Computed values

Crystal	Space group	Case	observed	Method	Remark	Result
Ta₄Ti₂N₃	C2/m, no. 12	-	-	DFT-r2SCAN	doubtful: it includes the strain energy of another functional's geometry	energy of formation -1.21 eV/atom
Sn2SSe	R-3m	-	-	DFT (LDA)	-	density 5.932 g/cm³; mean distance to the nearest neighbour 2.880 Å; lattice constant a 4.104 Å; lattice constant c 20.06 Å; mean distance from the Sn site to its 6 nearest neighbours 2.900 Å
AuSi₄	Ccce, no. 68	at 10 GPa	-	DFT-PBEsol	-	longest distance from Si to its first shell of neighbours 2.550 Å; change in volume -7.096 %
Sn₂CGe	P3m1, no. 156	-	-	PET-MAD-S 1.6 (machine-learned potential)	-	bulk modulus 71 GPa
HInO₂	Pmn2₁, no. 31	-	volume 9.80 Å³/atom (diffraction)	DFT-PBEsol	-	volume 9.9 Å³/atom
ordered Si₀.₅Sn₀.₅	P6₃mc, no. 186	-	-	DFT (LDA)	-	lowest optical phonon at the zone centre (negative if imaginary) 42.83 cm⁻¹
RuAg	Cmmm, no. 65	-	-	AM05	-	density of states within about 0.2 eV of the Fermi level 1.460 states/eV per atom; mean Fermi velocity 3.443 10⁵ m/s; largest spin moment on one atom 0.000 μB
LaYH6O6	P-6	-1.2% biaxial strain in the (0001) plane	-	HSE06@PBE	-	calculated band gap 5.53 eV
PbTe (lead monotelluride)	-	isolated sheet	-	DFT-PBEsol	-	lowest optical phonon at the zone centre (negative if imaginary) 34.55 cm⁻¹
SnCO₄	C2, no. 5	-	-	SevenNet-0 (machine-learned potential)	-	energy of formation -1.20 eV/atom
CsTe₂S₆	R-3m, no. 166	-	-	DFT-PBEsol	-	volume 29.6 Å³/atom
InMnBr₃	R3m, no. 160	-	-	DFT-PBE	not the ground state	net moment 1.00 μB/atom
cubic perovskite barium metagermanate	-	at 4 GPa	-	DFT-HSE06	-	calculated smallest direct gap 0.787 eV
LuSbO₃	R-3, no. 148	-	-	LDA (VWN)	-	mean electron mass 0.66 m_e
H2ZnO2	-	sheet, +0.5% biaxial strain in its plane	-	PBE+D3	-	electron affinity 1.18 eV
Nb₃CN₂	Pmmn, no. 59	-1% biaxial strain in the (001) plane	-	WC	-	density of states within about 0.4 eV of the Fermi level 0.451 states/eV per atom
ZrNiSi₂	Pmc2₁, no. 26	-	-	DFT-r2SCAN	-	longest distance from Zr to its first shell of neighbours 3.089 Å
TaNb₅As₂P₄	Imm2, no. 44	+1% uniaxial strain along [001]	-	SevenNet-0 (machine-learned potential)	-	energy relative to the unstrained cell 0.706 meV/atom; uniaxial stress, positive in tension 1.330 GPa
BaHfPt₂	Amm2, no. 38	-	-	DFT-PBE	doubtful: it includes the strain energy of another functional's geometry	energy of formation -0.56 eV/atom
SnSiO4	I41md	-	-	AM05	-	mean electron mass 0.28 m_e
Mg₂Al₅	I4/mmm, no. 139	+2.4% uniaxial strain along [110]	-	PET-OMAD-S (machine-learned potential)	-	volume 17.8 Å³/atom
SnGe₂O₆	C2, no. 5	-	-	vdW-DF-cx	doubtful	hole mass (harmonic mean over directions) 5.001 m_e
ordered Cd₀.₂₅Zn₀.₇₅Se₀.₅Te₀.₅	Pm, no. 6	+2.4% biaxial strain in the (001) plane, other dimensions held	-	DFT-PBEsol	-	calculated smallest direct gap 0.502 eV
TiMoIr3Co3	P-4m2	+2% biaxial strain in the (001) plane, other dimensions held	-	DFT-PBEsol	-	density of states within about 0.2 eV of the Fermi level 0.739 states/eV per atom; energy relative to the unstrained cell 19.94 meV/atom; mean in-plane stress, positive in tension 12.35 GPa